[SOGGA11] full-Heusler ZrRu2Sn: volume = 17.0 Å^3/atom
[r2SCAN] GaAl5Sb6 [P-4m2]: lowest zone-center optical phonon frequency (negative if imaginary) = 44.07 cm-1, directionally averaged lattice thermal conductivity κ_L at 300 K = 41.32 W m⁻¹ K⁻¹, phonon thermal conductivity perpendicular to the c-axis at 300 K = 44.90 W m⁻¹ K⁻¹, lattice thermal conductivity κ_L along c at 300 K = 34.14 W m⁻¹ K⁻¹, isotopically pure lattice thermal conductivity κ_pure at 300 K, averaged over x, y and z = 42.36 W m⁻¹ K⁻¹
[PBEsol] Pb2Fe2OS2F2 [I4/mmm] (remark: without LO-TO splitting): highest Γ-point phonon frequency = 541 cm-1
[PBEsol] ScPd2AgGa2 [P-3m1] (remark: without LO-TO splitting): highest Γ-point phonon frequency = 239 cm-1
[HSE06] Sc5InYN7 [R3m, rhombohedral] (remark: doubtful: it includes the strain energy of another functional's geometry): formation energy per atom = -1.69 eV atom⁻¹
[r2SCAN] YAu2Ge2 [I4/mmm], at 9 GPa: electronic DOS in a window of about ±0.2 eV centered on the Fermi energy = 0.211 states/eV per atom
[PET-MAD-S 1.6 (machine-learned potential)] KGaTe2 [I-42d, tetragonal] (remark: without LO-TO splitting): highest Γ-point phonon frequency = 213 cm-1
[r2SCAN] LaAu2Si2 [I4/mmm, tetragonal] (remark: without LO-TO splitting): highest Γ-point phonon frequency = 416 cm-1
[r2SCAN] Hf3TaO [Pm-3m, cubic], uniaxial strain ∥ [110]: +3% (remark: without LO-TO splitting): highest Γ-point phonon frequency = 512 cm-1
[LDA] AlSiP [P3m1, trigonal], uniaxial strain ∥ [0001]: -4.5%: calculated energy band gap = 0.48 eV
[SevenNet-l3i5 (machine-learned potential)] Ca2Mg3Pd [R-3m, rhombohedral]: Hill shear modulus = 14.65 GPa, VRH Young's modulus = 38.86 GPa, elastic stiffness c11 = 55.16 GPa, elastic stiffness c12 = 28.85 GPa, elastic stiffness c13 = 26.37 GPa, elastic stiffness c33 = 62.27 GPa
[r2SCAN] Ba2GeSe4 [Ama2, orthorhombic], ε_biax = -1.6% in the (001) plane: energy relative to the unstrained structure = 2.239 meV/atom, ⟨σ_∥⟩ (tension positive) = -0.695 GPa
[HSE06] YInW2O8 [P-3m1]: formation energy per atom = -2.36 eV atom⁻¹
[vdW-DF] Ti5Ru4Al [P4/mmm, tetragonal] (remark: doubtful: it includes the strain energy of another functional's geometry): formation energy per atom = -0.67 eV atom⁻¹
[PBEsol] bismuth oxyselenide [I4/mmm, tetragonal]: volume = 18.2 Å^3/atom; vs observed: volume 18.49 Å³/atom (diffraction)
[HSE12] SrPbF4 [R-3m, rhombohedral], lattice fixed to that of SrCaF4: calculated energy band gap = 6.05 eV